Q: What does GGA-PBEsol give for Al4BAs3Sb2 (R3m) (at 1 GPa)?
A: The volume is 23.1 Å³ per atom.

Q: What does GGA-PBEsol give for ordered BaGaAlSe2.5S1.5 (P1)?
A: The volume is 26.9 Å³ per atom.

Task: estimate the r2SCAN+SOC result for BaPdCuGa (R3m) (+1.5% equibiaxial strain in (0001)).
Answer: volume 23.9 Å³ per atom

Task: estimate the DFT-LDA result for Sc2VAlN (P4/mmm).
Answer: volume 14.6 Å³ per atom

Task: estimate the r2SCAN meta-GGA result for Zn6HfO8 (Fm-3m).
Answer: volume 10.7 Å³ per atom

Q: What does Stillinger-Weber (force field) give for ordered Cd0.5Hg0.5Se0.25S0.5Te0.25 (Pm)?
A: The volume is 27.7 Å³ per atom.

Q: What does r2SCAN meta-GGA give for Hf2BTe (R-3m)?
A: The volume is 18.9 Å³ per atom.

Q: What does HSE06 hybrid DFT give for kesterite-type Cu2ZnGeTe4?
A: The volume is 27.5 Å³ per atom.

Q: What does r2SCAN+D3(BJ) give for SnPtS3Se (Cm) (+1% uniaxial strain along [001])?
A: The volume is 22.2 Å³ per atom.

Q: What does PET-OMat-S (machine-learned potential) give for ordered Ba1.5Sr0.5N2Br (P1)?
A: The volume is 24.9 Å³ per atom.

Task: estimate the MACE-MPA-0 (machine-learned potential) result for RbK2TlBr4 (P2/m) (+2.4% equibiaxial strain in (001)).
Answer: volume 39.8 Å³ per atom

Q: What does GGA-PBEsol give for D019 MoCo3?
A: The volume is 11.1 Å³ per atom.
In the lab, it shows a volume of 11.69 Å³/atom (diffraction).

Q: What does SevenNet-l3i5 (machine-learned potential) give for SrAuSb (P-6m2)?
A: The volume is 29.5 Å³ per atom.
Measurements on SrAuSb (P63/mmc) find a volume of 27.40 Å³/atom (diffraction).

Q: What does DFT-LDA give for MgRuIrAl (F-43m)?
A: The volume is 13.5 Å³ per atom.

Q: What does HSE06 hybrid DFT give for ScTaO4 (C2/c) (-1.2% equibiaxial strain in (001))?
A: The volume is 10.9 Å³ per atom.

Q: What does r2SCAN meta-GGA give for ordered Cs0.5Rb0.5KAuSb (Pm)?
A: The volume is 37.4 Å³ per atom.